Calculated properties

- Ba2IrO4 (I4/mmm), +1.5% uniaxial strain along [100]: LDA calculated electronic band gap 0.00 eV; vs lab value: Ba2IrO4 (I4/mmm): band gap = 0.11 eV (film, 295 K, optical absorption edge)
- rhombohedral Al₂NP (R3m, no. 160), +3% (0001) biaxial strain: LDA calculated electronic band gap 0.00 eV